[DFT (PBE)] defect chalcopyrite cadmium selenogallate, under biaxial strain of +1.5% in the (110) plane: mean electron effective mass = 0.14 m_e; vs lab value: unstrained CdGa2Se4 (I-4): electron mass = 0.14 m_e (single crystal, 13 K, analysis of measured exciton spectra)
[HSE06 hybrid DFT] SnPb3Br8 [P-6m2, No. 187]: theoretical band gap = 3.12 eV
[PBE+D3] tricadmium diphosphide [Pn-3m, No. 224]: formation energy = 0.18 eV/atom; vs lab value: Cd3P2 (P42/nmc): formation enthalpy = -100.9 kJ/mol, or -0.20909 eV/atom (298 K)
[DFT (PBE)] LaCuAl3 [I4mm, No. 107] (remark: without LO-TO splitting): highest zone-center phonon frequency = 321 cm-1
[DFT (PBE)] Si2CGe [P-4m2, No. 115], under biaxial strain of +1% in the (001) plane: density of states within about 0.2 eV of the Fermi level = 0.176 states/eV per atom, energy relative to the unstrained cell = 1.338 meV/atom, mean in-plane stress, positive in tension = 1.516 GPa
[DFT (PBE)] MgMnTe2 [Pmn2_1, No. 31] (remark: not the ground state): hole mass (harmonic mean over directions) = 0.339 m_e, largest spin moment on one atom = 4.338 μB
[DFT (PBE)] PdCo5 [P-6m2], -2.4% biaxial strain in the (11-20) plane: volume = 11.4 Å³/atom
[DFT-LDA] Co2PF [R-3m, No. 166] (remark: doubtful: it includes the strain energy of another functional's geometry): formation energy = -0.74 eV/atom
[DFT (PBEsol)] gadolinium(III) oxide [P-4m2, No. 115]: net magnetic moment = 2.80 μB/atom
[MACE-MPA-0 (machine-learned potential)] lithium tetrathiophosphate [I-42m, No. 121], under biaxial strain of +1.5% in the (110) plane: volume = 20.1 Å³/atom
[DFT-LDA] titanium orthosilicate [P-6m2, No. 187], -0.5% uniaxial strain parallel to [11-20]: energy relative to the unstrained cell = 0.117 meV/atom, uniaxial stress, positive in tension = -0.375 GPa
[r2SCAN meta-GGA] Cd2STe [P4/mmm, No. 123]: density of states within about 0.2 eV of the Fermi level = 0.135 states/eV per atom
[DFT (PBEsol)] CsFeS2 [Immm, No. 71], (001) biaxial strain, ε∥ = +3%, ε⊥ = 0: largest spin moment on one atom = 2.849 μB
[DFT (PBE)] Mg3STe2 [I-4m2, No. 119] (remark: without LO-TO splitting): highest zone-center phonon frequency = 309 cm-1
[DFT (PBE)] PbSi5C6 [P31m, No. 157]: density = 5.016 g/cm³, mean distance to the nearest neighbour = 1.922 Å, lattice constant a = 5.530 Å, lattice constant c = 5.245 Å, mean distance from the Pb site to its 4 nearest neighbours = 2.244 Å
[r2SCAN meta-GGA] SnPt2Se6, sheet: ionization energy = 5.75 eV